Calculated properties

## Sr₄GeTeI₂ (space group P2/m), uniaxially strained by +3% along [100]
HISS results
atomic volume: 39.6 Å³ per atom

## Sc₈Te₇S₅ (space group C2)
r2SCAN meta-GGA results
atomic volume: 26.4 Å³ per atom

## MgCd₂HgSe₄ (space group Amm2)
r2SCAN+D3(BJ) results
atomic volume: 27.9 Å³ per atom

## YMn2O6 (space group P-31m)
BEEF-vdW results
atomic volume: 11.6 Å³ per atom

## InGa₂Sb₃ (space group C222)
r2SCAN meta-GGA results
atomic volume: 30.9 Å³ per atom

## Nb₃Ta₂Mo (space group Amm2)
SCAN+rVV10 results
atomic volume: 17.2 Å³ per atom

## NaCaLaF6 (space group P3)
HSE06 hybrid DFT results
atomic volume: 13.5 Å³ per atom

## Hf₂GaN (space group P6₃/mmc), uniaxially strained by +1.5% along [11̄00]
r2SCAN meta-GGA results
atomic volume: 15.5 Å³ per atom

## ScNiC₂ (space group Amm2)
HSE06 hybrid DFT results
atomic volume: 10.5 Å³ per atom

## alpha-PbO2-type tin(IV) oxide (space group Pbcn), +0.8% isotropic strain within the (001) plane
DFT-LDA results
atomic volume: 11.6 Å³ per atom
experiment: unstrained SnO2 (P42/mnm): volume 11.92 Å³/atom (diffraction)

## α-SnS (space group Pnma)
HISS results
atomic volume: 25.3 Å³ per atom
experiment: volume 24.31 Å³/atom (diffraction)

## In₄Se₃S (space group R3m), -1% isotropic strain within the (0001) plane
HSE06+D3(BJ) results
atomic volume: 27.0 Å³ per atom

## Fr₂KYBr₆ (space group Fm3̄m)
r2SCAN meta-GGA results
atomic volume: 41.1 Å³ per atom

## KHBr₂ (space group R3̄m), uniaxially strained by -3.6% along [11̄00]
PET-OMat-S (machine-learned potential) results
atomic volume: 37.6 Å³ per atom

## LiAlSiO₄ (space group I4̄)
PET-MAD-S 1.6 (machine-learned potential) results
atomic volume: 11.5 Å³ per atom
experiment: LiAlSiO4 (Pna21): volume 11.54 Å³/atom (diffraction)

## Ga₃AlP₂As₂ (space group Pmm2), P = 0.5 GPa
AM05 results
atomic volume: 21.4 Å³ per atom